First-principles data

KU2Se6 (space group Immm); r2SCAN meta-GGA; cell volume per atom 28 Å^3/atom; vs expt.: volume = 27.17 Å³/atom (153 K, diffraction)
BaCdAsF (space group P4/nmm), -0.75% uniaxial strain along [001]; r2SCAN meta-GGA; harmonic mean of the directional hole effective masses 0.425 mₑ
KLiNb2S6 (space group R3), +2% biaxial strain in the (10-10) plane; r2SCAN meta-GGA; cell parameter along the c axis 23.70 Å; theoretical density 2.632 g/cm³; average nearest-neighbour interatomic distance 2.450 Å; minimum first-shell distance around K 3.289 Å; distance from potassium to the furthest atom in its first coordination sphere 3.326 Å; ε_zz (z normal to the (10-10) plane) -0.759 %
CeAs5 (space group P21/m); DFT (PBEsol); unit-cell edge length a 4.699 Å; b 10.15 Å; cell parameter along the c axis 5.806 Å; theoretical density 6.611 g/cm³; average nearest-neighbour interatomic distance 2.545 Å; β (conventional cell) 111.0 °